Computed values

| Compound | Symmetry | System | Functional | Remark | Result | observed |
|---|---|---|---|---|---|---|
| Sn$_{2}$Si$_{3}$CGe$_{4}$ | Cm, No. 8 | - | DFT-PBE | without LO-TO splitting | highest Γ-point phonon frequency 667 cm⁻¹ | - |
| alpha-MoO3 | Pnma | sheet, 2 layers | DFT (LDA) | - | E$_{vac}$ − E$_{CBM}$ 7.1 eV | MoO3 (Pnma): electron affinity 6.4 eV |
| Y$_{2}$Sc$_{2}$AlN$_{5}$ | R3m, No. 160 | carbon-for-nitrogen substitution (C$_{N}$) (next to 3 Al and 3 Y), 6.67% C-doped | DFT (LDA) | - | largest local magnetic moment (spin contribution) 0.470 Bohr magnetons | - |
| ScAg$_{2}$ | I4/mmm, No. 139 | (1 0 0) facet, film 8.9 angstroms in thickness | DFT-PBE | - | D(E) averaged from about 0.2 eV below to about 0.2 eV above E$_{F}$ 0.744 states/eV per atom | - |
| GeCSi$_{6}$ | Cm, No. 8 | (0 1 0) facet, film 3.7 angstroms in thickness | PET-OMat-S (machine-learned potential) | - | surface energy per unit area 1.0 J m-2 | - |
| GeSi7 | R3m | Al substituting for Ge, 1 in 4 | DFT-PBEsol | - | a-axis lattice constant 3.861 Å; unit-cell edge length c 38.03 Å; average distance from the dopant site to its 4 nearest neighbors 2.418 Å; atomic volume change ΔΩ/Ω$_{0}$ 0.486 % | - |
| GeBiSbSe$_{4}$ | R3m, No. 160 | - | DFT (LDA) | - | computed largest energy gap near the Fermi level 0.270 eV; computed occupied-unoccupied gap 0.270 eV | - |
| cubic CsO$_{4}$Cl | F-43m, No. 216 | (1 1 0) facet, film 8.6 angstroms in thickness | DFT-PBE | doubtful: the cell's symmetry or starting geometry may have kept it from a lower structure | ionization energy 6.6 eV | - |
| Ca$_{3}$GeO | Imma, No. 74 | bismuth-for-germanium substitution (Bi$_{Ge}$), 1 in every 6 substituted | DFT-r2SCAN | - | energy of substitution -0.1 eV | - |
| WMoN | I4$_{1}$md, No. 109 | (1 1 0) facet, film 7.5 angstroms in thickness | DFT-PBE | - | surface energy per unit area 2.7 J m-2 | - |
| Ga$_{2}$NAs | P3m1, No. 156 | (11-20) facet, film 7.1 angstroms in thickness | DFT-PBEsol | - | E$_{vac}$ − E$_{CBM}$ 4.4 eV | - |
| Co4Pd3 | C2/m | - | DFT-PBEsol | - | D(E) averaged from about 0.2 eV below to about 0.2 eV above E$_{F}$ 0.926 states/eV per atom; degree of spin polarisation around E$_{F}$ -68.90 %; largest local magnetic moment (spin contribution) 1.851 Bohr magnetons | - |
| TiGeSb | P4/nmm | (100) surface, 3.7 Å film | DFT-PBE | - | vacuum work function 4.3 eV | - |
| TiGeSi | P2$_{1}$/c, No. 14 | - | DFT-PBEsol | - | a-axis lattice constant 6.013 Å; lattice constant b 4.878 Å; unit-cell edge length c 6.005 Å; mass per unit volume 5.606 g/cc; average nearest-neighbor distance 2.537 Å; β (conventional cell) 91.74 degrees | - |
| WSnS4 | Imma | - | DFT-r2SCAN | - | mean atomic volume 23 Å³/atom | - |
| wurtzite cadmium telluride | - | (11-20) facet, film 11.5 angstroms in thickness | HSE06@PBE | - | computed minimum direct band gap 2.196 eV | CdTe (P63mc): band gap 1.47 eV (film, UV-Vis absorption) |
| Ga$_{2}$BSbAs$_{2}$ | P3m1, No. 156 | (11-20) facet, film 7.8 angstroms in thickness | HSEsol | - | computed bandgap energy 1.3 eV | - |
| BaSr2O3 | P-3m1 | neutral O vacancy (next to 6 Sr), 24-atom cell | DFT-PBE | doubtful: the moment doesn't fit the electron count, so bands are partly filled on this k-mesh | total magnetization of the cell 0.571 Bohr magnetons; largest local magnetic moment (spin contribution) 0.016 Bohr magnetons | - |
| B1 calcium telluride | - | bromine-for-tellurium substitution (Br$_{Te}$), 1 in every 16 substituted | DFT-PBE | - | energy of substitution 0.3 eV | - |
| Ga2AlSbAs2 | P3m1 | (11-20) surface, 8.3 Å film | PBE+D3 | - | E$_{vac}$ − E$_{CBM}$ 4.0 eV | - |
| Mo$_{2}$S$_{3}$Se | P3m1, No. 156 | neutral sulfur-on-molybdenum antisite (S$_{Mo}$) (next to 6 S), calculated in a cell of 24 atoms | revTPSS | doubtful: the moment doesn't fit the electron count, so bands are partly filled on this k-mesh | computed occupied-unoccupied gap 0.000 eV | - |
| RbKRe$_{4}$As$_{4}$ | C2/m, No. 12 | (0 1 0) facet, film 5.9 angstroms in thickness | DFT (LDA) | - | D(E) averaged from about 0.2 eV below to about 0.2 eV above E$_{F}$ 0.976 states/eV per atom | - |
| HfZrSi$_{2}$O$_{8}$ | I-4m2, No. 119 | bismuth-for-silicon substitution (Bi$_{Si}$) (site 1 of 2), 1 in every 6 substituted | DFT-PBE | - | a-axis lattice constant 6.688 Å; unit-cell edge length c 6.193 Å; average distance from the dopant site to its 4 nearest neighbors 2.069 Å; atomic volume change ΔΩ/Ω$_{0}$ 3.706 % | - |
| Sn$_{2}$S$_{3}$Se | P3m1, No. 156 | chlorine-for-sulfur substitution (Cl$_{S}$) (site 3 of 3), 1 in every 12 substituted | PET-OMat-S+D3(BJ) (machine-learned potential) | - | energy of substitution -0.7 eV | - |